Au2 Rb2 S1 Se3 in Amm2 was studied in DFT (LDA), where its formation energy equals -0.60 eV per atom.

SrCa2Ag in P4mm was studied in DFT (r2SCAN), where its formation energy equals -0.13 eV per atom.

Within BEEF-vdW, W2IrCu in Cmmm (remark: doubtful: it includes the strain energy of another functional's geometry) is found to have a formation energy of 0.11 eV per atom.

Within r2SCAN+rVV10, Ge1 Ir1 Ti1 in P-6m2 is found to have a formation energy of -0.76 eV per atom.

Within hybrid DFT (HSE06), L12 ScRh3 is found to have a formation energy of -0.78 eV per atom. In the lab, it shows a formation enthalpy of -207 kJ/mol (give or take 0.015, by direct synthesis calorimetry).

Within TPSS, MgSc2In in Fm-3m is found to have a formation energy of -0.31 eV per atom.

Within vdW-DF3-opt1, As1 K2 P1 Zn2 in P-6m2 is found to have a formation energy of -0.49 eV per atom.

Within optB88-vdW, Al1 Ga1 Pt5 in P4/mmm is found to have a formation energy of -0.51 eV per atom.

Within PET-OMat-S (machine-learned potential), N1 Sc2 in R-3m is found to have a formation energy of -1.29 eV per atom.

Ba1 Ge2 Ni1 Ru1 in I-4m2 was studied in DFT (r2SCAN), where its formation energy equals -0.52 eV per atom.

Within MACE-MPA-0 (machine-learned potential), Al2 B1 In1 Sb4 in R3m is found to have a formation energy of 0.13 eV per atom.

Within DFT (r2SCAN), CsRhS2 in R-3m is found to have a formation energy of -0.87 eV per atom.